Calculations on blue gold (AuIn2) (+2% strain applied along the [110] axis) with GGA-PBEsol yield a resistivity ρ at 300 K of 7.9 μΩ-cm. As measured, unstrained AuIn2 (Fm-3m) has a resistivity of 8 μΩ cm (295 K, quoted from Jan et al.). Calculations on γ-VH2 with r²SCAN yield a resistivity ρ at 300 K of 14.4 μΩ-cm. With r²SCAN, we obtain for TiWN (space group P3m1) (on the lattice of TiWC) a resistivity ρ at 300 K of 21.1 μΩ-cm. Calculations on Ge1 Nb1 Ta1 (space group P3m1) with GGA-PBEsol yield a resistivity ρ at 300 K of 27.7 μΩ-cm. Calculations on Ru2Rh (space group P-3m1) with GGA-PBEsol yield a resistivity ρ at 300 K of 8.5 μΩ-cm. Calculations on δ-Pd2Al3 with GGA-PBEsol yield a resistivity ρ at 300 K of 6.4 μΩ-cm. Calculations on Re1 W1 (space group Pm-3m) with r²SCAN yield a resistivity ρ at 300 K of 19.0 μΩ-cm. With GGA-PBEsol, we obtain for 211 MAX phase Ti2AlC a resistivity ρ at 300 K of 11.3 μΩ-cm. When it is measured, the resistivity is 39 μΩ cm (300 K). With GGA-PBEsol, we obtain for C1 N2 Nb1 Ta2 (space group P-6m2) a resistivity ρ at 300 K of 19.9 μΩ-cm. With GGA-PBEsol, we obtain for hcp Re (space group P6_3/mmc) a resistivity ρ at 300 K of 12.5 μΩ-cm. Experiment gives it a resistivity of 19 μΩ cm (hcp, 293 K). With r²SCAN, we obtain for Al (space group Fm-3m) (+1.5% biaxial strain in the (001) plane) (remark: doubtful: the k-mesh, or the interpolation on it, may be too coarse) a resistivity ρ at 300 K of 2.3 μΩ-cm. In the lab, unstrained Al (Fm-3m) shows a resistivity of 2.655 μΩ cm (293 K, 99.996% purity). Calculations on NbRe (space group Cmme) with GGA-PBEsol yield a resistivity ρ at 300 K of 29.0 μΩ-cm. Calculations on Cu (space group Fm-3m) (at a pressure of 8 GPa) with r²SCAN yield a resistivity ρ at 300 K of 1.5 μΩ-cm. When Cu (fcc, Fm-3m) at ambient pressure is measured, the resistivity is 1.71 μΩ cm (300 K). With GGA-PBEsol, we obtain for hcp Lu (at a pressure of 8 GPa) a resistivity ρ at 300 K of 38.6 μΩ-cm. Measurements on Lu (hcp, P63/mmc) at ambient pressure find a resistivity of 58.2 μΩ cm (298 K). Calculations on Al1 C2 Nb1 (space group P-6m2) with r²SCAN (remark: doubtful) yield a resistivity ρ at 300 K of 69.8 μΩ-cm. With r²SCAN, we obtain for B2 IrAl (at a pressure of 8 GPa) a resistivity ρ at 300 K of 3.0 μΩ-cm. Calculations on C1 Mo1 Si1 Ti1 (space group P6_3mc) with GGA-PBEsol yield a resistivity ρ at 300 K of 28.6 μΩ-cm. With GGA-PBEsol, we obtain for CaLi (space group Pm-3m) a resistivity ρ at 300 K of 6.9 μΩ-cm. With GGA-PBEsol, we obtain for C1 N1 Zr2 (space group R3m) a resistivity ρ at 300 K of 21.5 μΩ-cm. Calculations on C2 Nb1 W1 (space group P-6m2) with GGA-PBEsol yield a resistivity ρ at 300 K of 26.7 μΩ-cm. With r²SCAN, we obtain for γ-TiAl (space group P4/mmm) (+3% biaxial strain in the (001) plane, other dimensions held) a resistivity ρ at 300 K of 20.4 μΩ-cm. Experimentally, unstrained TiAl (phase not stated) has a resistivity of 48.5 μΩ cm (fused sample). With GGA-PBEsol, we obtain for TiNbMoRu (space group F-43m) a resistivity ρ at 300 K of 16.1 μΩ-cm. With GGA-PBEsol, we obtain for C1 W1 Zr1 (space group P3m1) (remark: doubtful) a resistivity ρ at 300 K of 144.1 μΩ-cm. Calculations on fluorite-type LaH2 ((001) biaxial strain, ε = -1.5%) with GGA-PBEsol yield a resistivity ρ at 300 K of 16.0 μΩ-cm. Measurements on unstrained LaH2 (Fm-3m) find a resistivity of 30 μΩ cm (295 K).